DFT results

cubic BAs (space group F-43m) (-1.5% uniaxial strain along [110]) was studied in optB88-vdW, where its atomic volume equals 14.0 Å³ per atom. As measured, unstrained BAs (F-43m) has a volume of 13.63 Å³/atom (diffraction).